First-principles data

triclinic C4H5N3O5 (space group P-1), -3.6% equibiaxial strain in (001), other strain components zero by r²SCAN+D3(BJ) (remark: doubtful) => hole effective mass mh* harmonically averaged over directions 3.720 m_e
monoclinic ordered LaSc1.5Ga0.5N3 (space group Pm) by PBEsol (remark: doubtful: the gap is so narrow that the bands may be inverted) => hole effective mass mh* harmonically averaged over directions 0.978 m_e
triclinic C4Br4S3 (space group P-1), under 3 GPa by r²SCAN+D3(BJ) => hole effective mass mh* harmonically averaged over directions 2.563 m_e
tetragonal Yb4As2O (space group I4/mmm) by vdW-DF2 (remark: 4f levels left out) => hole effective mass mh* harmonically averaged over directions 0.245 m_e, median energy of optical transitions 3.668 eV
davemaoite (CaSiO3) (space group Pm-3m), under biaxial strain of -1.5% in the (001) plane by PBEsol (remark: doubtful) => hole effective mass mh* harmonically averaged over directions 0.879 m_e
hexagonal PdCaO3 (space group P6_3/mmc), under 12 GPa by PBEsol => hole effective mass mh* harmonically averaged over directions 1.835 m_e
tetragonal Sn3MgO4 (space group I4mm), [110], [001] shear strain component = +1.2% by rev-vdW-DF2 => hole effective mass mh* harmonically averaged over directions 0.921 m_e, strain-induced change in total energy 0.125 meV per atom, τ_shear 0.186 GPa
orthorhombic Ga5InP6 (space group Pmm2), [100], [010] shear strain component = +0.75% by LDA => hole effective mass mh* harmonically averaged over directions 0.205 m_e
tetragonal SnZnCdSe4 (space group I-4) by TPSS => hole effective mass mh* harmonically averaged over directions 0.299 m_e
orthorhombic SnZnAsP (space group I2_12_12_1), ε = +3.6% along [100], all other strain components zero by r2SCAN => hole effective mass mh* harmonically averaged over directions 0.102 m_e, strain-induced change in total energy 9.322 meV per atom, σ (uniaxial, tension positive) 3.492 GPa
Ruddlesden-Popper SnBa2O4, ε = +2% along [110], all other strain components zero by LDA (remark: doubtful) => hole effective mass mh* harmonically averaged over directions 1.967 m_e
trigonal ordered AgCl0.5I0.5 (space group P3m1) by PBEsol => hole effective mass mh* harmonically averaged over directions 0.471 m_e, polycrystalline shear modulus in the Voigt-Reuss-Hill approximation 4.37 GPa, aggregate Young's modulus Y (VRH) 12.56 GPa, elastic tensor component C11 41.80 GPa, elastic tensor component C12 31.90 GPa
tetragonal ordered ScSb2O4Br0.5Cl0.5 (space group I4/mmm) by TASK => hole effective mass mh* harmonically averaged over directions 0.721 m_e
cubic Ga2ZnS4 (space group Fd-3m) by PBEsol => hole effective mass mh* harmonically averaged over directions 0.672 m_e
monoclinic NaHSe (space group P2_1/m), [001], [010] shear strain component = +1.5% by TASK (remark: doubtful) => hole effective mass mh* harmonically averaged over directions 0.957 m_e
AgGaS2 (space group P3m1) by GLLB-SC => hole effective mass mh* harmonically averaged over directions 0.593 m_e
monoclinic NS (space group P2_1/c) by vdW-DF2 (remark: doubtful) => hole effective mass mh* harmonically averaged over directions 2.215 m_e
tetragonal ordered NaIn0.5Al0.5S2 (space group I-4) by vdW-DF3-opt2 => hole effective mass mh* harmonically averaged over directions 0.729 m_e
triclinic C28H12F4N4O2S2 (space group P-1) by HSEsol (remark: doubtful) => hole effective mass mh* harmonically averaged over directions 2.334 m_e
COS (space group R3m), -1% biaxial strain in the (10-10) plane by r²SCAN+rVV10 (remark: doubtful) => hole effective mass mh* harmonically averaged over directions 3.396 m_e
ScGe3S6H3 (space group R3m) by LDA (remark: doubtful) => hole effective mass mh* harmonically averaged over directions 1.681 m_e
S2As2O9 (space group P21/c), at 2 GPa by r²SCAN+D3(BJ)+SOC (remark: doubtful) => hole effective mass mh* harmonically averaged over directions 2.089 m_e
trigonal BeCaAsH (space group P3m1), at the lattice parameters of CaBePH by r2SCAN => hole effective mass mh* harmonically averaged over directions 0.469 m_e, polycrystalline shear modulus in the Voigt-Reuss-Hill approximation 66.53 GPa, aggregate Young's modulus Y (VRH) 159.9 GPa, elastic tensor component C11 215.6 GPa, elastic tensor component C12 56.36 GPa
β-FeSi2, under biaxial strain of +1.5% in the (100) plane by r2SCAN => hole effective mass mh* harmonically averaged over directions 0.263 m_e, strain-induced change in total energy 8.075 meV per atom, average of the two in-plane principal stresses (tension taken as positive) 6.863 GPa [lab value: unstrained FeSi2 (Cmce): hole mass = 0.9 m_e (multi-band fit to Udono's measured conductivity)]